Calculated properties

crystal, case, method, volume [Å³/atom], expt.
chalcopyrite-type LiPN2, "ε_[100] = -1%, uniaxial", AM05, 9.3, unstrained LiPN2 (I-42d): volume 9.31 Å³/atom (diffraction)
D022 TaAl3, -, EAM (force field), 16.8, "volume 15.75 Å³/atom (293 K, diffraction)"